How well do first-principles methods describe SrTiGeO5 (P21/c)?

Volume. Measurements give 12.75 Å³/atom (diffraction). Calculations give 12.71 Å³/atom with PBEsol, 12.63 Å³/atom with r2SCAN+rVV10, 12.92 Å³/atom with MACE-MPA-0+D3(BJ) (machine-learned potential), 12.79 Å³/atom with r2SCAN and 12.82 Å³/atom with HSE06.